UO2 (space group Fm-3m) | BLYP | bulk modulus 188 GPa; vs experiment: bulk modulus 210 GPa (angle-dispersive high-pressure XRD)
holmium phosphate (space group I4_1/amd) | DFT-r2SCAN (remark: the highest of several in any direction) | LO phonon at Γ 1185 cm⁻¹
Na6OS8Si3 (space group P2_1/c), r2SCAN-optimized structure | an optimally tuned hybrid | calculated least direct gap 6.12 eV
O11Pb2Se2V2 (space group P-1) | BLYP | lattice constant a 7.115 Å | lattice constant b 7.414 Å | lattice constant c 10.399 Å | cell angle α 98.22 degrees | cell angle β 92.89 degrees | cell angle γ 95.49 degrees
Mo2BC (space group Cmcm) | PBE0 | formation energy -0.28 eV/atom
chalcopyrite MgSiP2 (space group I-42d) | DFT-r2SCAN | lattice constant a 5.725 Å | lattice constant c 10.178 Å; vs experiment: a = 5.718 Å (chalcopyrite, 298 K)
magnesium antimonide (space group P-3m1) | PET-OMat (a learned potential that was trained on PBE), at its own relaxed structure and not DFT's | formation energy -0.35 eV/atom; vs experiment: formation enthalpy -68.1 kcal/mol, or -0.591 eV/atom
AgBiP2S6 (space group P-1), r2SCAN+rVV10 optimized structure | HISS | calculated least direct gap 2.48 eV; vs experiment: band gap 1.7 eV (powder, 295 K, diffuse reflectance)